Calculated properties

Task: estimate the r2SCAN result for rhombohedral Sc4O3N [R-3m, #166].
Answer: average volume per atom 11.1 Å³ per atom

Q: What does r2SCAN give for orthorhombic NbNiH3 [Cmcm, #63]?
A: The average volume per atom is 7.2 Å³ per atom.

Task: estimate the r2SCAN result for tetragonal PmMg2Cu4Ge4 [I4/mmm, #139].
Answer: average volume per atom 16.8 Å³ per atom

Task: estimate the r2SCAN result for tetragonal Mn2BiTe [P4/nmm, #129].
Answer: average volume per atom 29.1 Å³ per atom

Q: What does r2SCAN give for trigonal Sr10(AsO4)6(O2) [P-3, #147]?
A: The average volume per atom is 15.2 Å³ per atom.

Task: estimate the r2SCAN result for orthorhombic Cu3TaO4 [Cmmm, #65].
Answer: average volume per atom 14.0 Å³ per atom

Task: estimate the r2SCAN result for orthorhombic Ta2BN [Cmcm, #63].
Answer: average volume per atom 10.9 Å³ per atom

Task: estimate the r2SCAN result for tetragonal TiNb3Zn [P4mm, #99].
Answer: average volume per atom 17.0 Å³ per atom

Q: What does HSE06 give for tetragonal Cu4CdZnSn2S8 [P-42m, #111]?
A: The average volume per atom is 20.9 Å³ per atom.

Q: What does r2SCAN+U give for rhombohedral V2Mo2O11 [R-3m, #166]?
A: The average volume per atom is 14.2 Å³ per atom.

Q: What does r2SCAN give for cubic Mn3Fe [Pm-3n, #223]?
A: The average volume per atom is 13.2 Å³ per atom.

Task: estimate the r2SCAN result for Ti4C3 [C2/m].
Answer: average volume per atom 11.6 Å³ per atom

Q: What does r2SCAN give for orthorhombic MnPd2 [Pnma, #62]?
A: The average volume per atom is 14.8 Å³ per atom.

Q: What does r2SCAN give for trigonal Si12BC11 [P3m1, #156]?
A: The average volume per atom is 10.5 Å³ per atom.

Q: What does r2SCAN give for tetragonal LuTh2H6 [I4/mmm, #139]?
A: The average volume per atom is 12.6 Å³ per atom.

Task: estimate the r2SCAN+rVV10 result for triclinic Al11O15N [P1, #1].
Answer: average volume per atom 9.1 Å³ per atom

Task: estimate the r2SCAN+rVV10 result for Zn2Sn2SbAs3 [C2].
Answer: average volume per atom 26.4 Å³ per atom

Task: estimate the r2SCAN+rVV10 result for hexagonal BaZnSiO4 [P6_3, #173].
Answer: average volume per atom 14.7 Å³ per atom

Q: What does r2SCAN give for tetragonal ReAlSi [I4mm, #107]?
A: The average volume per atom is 13.5 Å³ per atom.

Q: What does PBEsol give for PaAu2Sn [Fm-3m]?
A: The average volume per atom is 21.1 Å³ per atom.

Task: estimate the r2SCAN result for tetragonal LaOI [P4/nmm, #129].
Answer: average volume per atom 27.6 Å³ per atom
Measurements on it find a volume of 26.12 Å³/atom (diffraction).

Q: What does r2SCAN give for orthorhombic Ir4B3 [Fmm2, #42]?
A: The average volume per atom is 11.4 Å³ per atom.

Q: What does PBEsol give for orthorhombic MnCoB2 [Pmn2_1, #31]?
A: The average volume per atom is 7.8 Å³ per atom.

Task: estimate the r2SCAN result for orthorhombic Ta2WRe [Cmmm, #65].
Answer: average volume per atom 16.4 Å³ per atom